{"compound": "In2Ga2AsSb2P", "space_group": "Pm", "method": "HISS", "calculated bandgap energy [eV]": 0.55}
{"compound": "BeCu2SiTe4", "space_group": "I-42m", "method": "sX-LDA", "calculated bandgap energy [eV]": 0.61}
{"compound": "MnRuSn4 intermetallic", "space_group": "I422", "method": "LDA", "calculated bandgap energy [eV]": 0.00}
{"compound": "HfNi5Al4", "space_group": "P4/mmm", "method": "vdW-DF3-opt2", "calculated bandgap energy [eV]": 0.00}
{"compound": "B4 magnesium selenide", "system": "+2.25% uniaxial strain along [1-100]", "experiment": "unstrained MgSe (zinc blende, F-43m): band gap 4.05 eV (300 K)", "method": "HSE", "calculated bandgap energy [eV]": 3.55}
{"compound": "strontium aluminum silicide SrAlSi", "space_group": "Cmcm", "experiment": "SrAlSi (phase not stated): band gap 0 eV (a metal, no gap)", "method": "HLE17", "calculated bandgap energy [eV]": 0.00}
{"compound": "ZnCuSi", "space_group": "F-43m", "system": "on the lattice of AuCuSi", "method": "LDA", "calculated bandgap energy [eV]": 0.00}
{"compound": "Sr3AlO4F", "space_group": "I4/mcm", "method": "HSE", "calculated bandgap energy [eV]": 5.92}
{"compound": "Cd2AgInS4", "space_group": "Cm", "method": "TPSS", "calculated bandgap energy [eV]": 0.38}
{"compound": "wurtzite-derived Zn2PN3", "system": "-2% biaxial strain in the (010) plane", "experiment": "Zn2PN3 (Cmc21): optical gap 3.7 eV (at an unstated temperature, by diffuse reflectance spectroscopy, on a powder)", "method": "B1WC", "calculated bandgap energy [eV]": 4.22}
{"compound": "NaMg2InSeS3", "space_group": "Cm", "method": "HSE", "calculated bandgap energy [eV]": 3.42}
{"compound": "HfCuGeSi", "space_group": "P4/nmm", "method": "LDA", "calculated bandgap energy [eV]": 0.00}
{"compound": "PbHfO3 (lead hafnium oxide)", "space_group": "R3c", "experiment": "PbHfO3 (perovskite, Pbam): band gap 3.4 eV (optical measurement)", "method": "HSE", "calculated bandgap energy [eV]": 4.08}
{"compound": "B2 nickel monoaluminide", "space_group": "Pm-3m", "system": "+4.5% shear strain between [001] and [110]", "experiment": "unstrained NiAl (CsCl structure, Pm-3m): band gap 0 eV (metallic, no gap)", "method": "optB88-vdW", "calculated bandgap energy [eV]": 0.00}
{"compound": "Au3SF2", "space_group": "Immm", "system": "+2.4% uniaxial strain along [100]", "method": "vdW-DF3-opt1", "calculated bandgap energy [eV]": 0.00}
{"compound": "Be2Zn2SeS3", "space_group": "C2", "method": "DSH", "calculated bandgap energy [eV]": 4.37}
{"compound": "CrO2 (chromium(IV) oxide)", "space_group": "Pa-3", "method": "HSE", "calculated bandgap energy [eV]": 0.00}
{"compound": "Hf2NbSe2Te4", "space_group": "P3m1", "method": "HSE", "calculated bandgap energy [eV]": 0.00}
{"compound": "Rb2CsNbO4", "space_group": "I-42m", "method": "HSE", "calculated bandgap energy [eV]": 4.95}
{"compound": "ZrAs2O6F2", "space_group": "P-3m1", "method": "r2SCAN0", "calculated bandgap energy [eV]": 7.05}
{"compound": "KVBr4Cl2", "space_group": "I-4m2", "method": "LDA", "calculated bandgap energy [eV]": 0.33}
{"compound": "titanium niobium silicide TiNbSi2", "space_group": "C2/m", "method": "HSE", "calculated bandgap energy [eV]": 0.00}
{"compound": "ordered Ge0.2Si0.8", "space_group": "R-3m", "experiment": "Ge0.2Si0.8 (alloy, amorphous): optical gap 1.62 eV (film, hydrogenated (a-Si1-xGex:H), glow discharge)", "method": "HSE", "calculated bandgap energy [eV]": 1.08}
{"compound": "Ag3HfF7", "space_group": "Cm", "method": "LC-ωPBE", "calculated bandgap energy [eV]": 9.65}
{"compound": "SrPb5Se6", "space_group": "C2/m", "system": "at 1.5 GPa", "method": "rSCAN", "calculated bandgap energy [eV]": 1.15}
{"compound": "mercury zinc tin phosphide HgZnSn2P4", "space_group": "I-4", "method": "HSE", "calculated bandgap energy [eV]": 1.05}
{"compound": "BeGeN2", "space_group": "I-42d", "system": "+0.8% biaxial strain in the (100) plane", "experiment": "unstrained BeGeN2 (Pmc21): band gap 4.9 eV (powder, diffuse reflectance)", "method": "LDA", "calculated bandgap energy [eV]": 2.97}
{"compound": "yttrium copper phosphide YCuP2", "space_group": "I-4m2", "method": "HSE", "calculated bandgap energy [eV]": 0.00}
{"compound": "GaP (gallium(III) phosphide)", "space_group": "P42/mnm", "experiment": "GaP (F-43m): band gap 2.2 eV", "method": "HSE", "calculated bandgap energy [eV]": 1.88}
{"compound": "InGa3PBi3", "space_group": "Amm2", "method": "r²SCAN", "calculated bandgap energy [eV]": 0.00}
{"compound": "SnSi5", "space_group": "I-4m2", "system": "+1.5% uniaxial strain along [001]", "method": "evGW@r2SCAN", "calculated bandgap energy [eV]": 0.89}
{"compound": "Pt2SSeTe2", "space_group": "R3m", "method": "LDA", "calculated bandgap energy [eV]": 0.00}